rock-salt HgS (Fm-3m), at a pressure of 8 GPa by DFT (PBE) → density of states within about 0.2 eV of the Fermi level 0.411 states/eV per atom, mean Fermi velocity 5.700 10⁵ m/s
AlTi4C2As (P-6m2), +3% uniaxial strain parallel to [1-100] by DFT (PBEsol) → density of states within about 0.2 eV of the Fermi level 0.496 states/eV per atom, energy relative to the unstrained cell 6.102 meV/atom, uniaxial stress, positive in tension 5.126 GPa
Al2Nb (I4/mmm), at a pressure of 9 GPa by DFT (PBEsol) → density of states within about 0.2 eV of the Fermi level 0.667 states/eV per atom, mean Fermi velocity 4.736 10⁵ m/s
Ti2NbHfSi4 (Pmmm) by DFT-LDA → density of states within about 0.2 eV of the Fermi level 0.573 states/eV per atom
MnAs (P63/mmc), initial space group P63/mmc by MS2 → density of states within about 0.2 eV of the Fermi level 0.548 states/eV per atom, mean Fermi velocity 4.291 10⁵ m/s, spin polarisation near the Fermi level -38.37 %, largest spin moment on one atom 2.840 μB; vs measured: ordered moment = 3.3 μB (for Mn, 4 K, neutron diffraction)
D022 VAl3 (I4/mmm) by DFT (PBE) → density of states within about 0.2 eV of the Fermi level 0.207 states/eV per atom, mean Fermi velocity 2.138 10⁵ m/s
FeAl3Co4 (P4/mmm), (100) in-plane biaxial strain of +3% by PW91 (remark: doubtful) → density of states within about 0.2 eV of the Fermi level 0.346 states/eV per atom, spin polarisation near the Fermi level 37.88 %
MoWTiTa (Pmmn), +1.5% uniaxial strain parallel to [100] by DFT (PBE) → density of states within about 0.2 eV of the Fermi level 0.995 states/eV per atom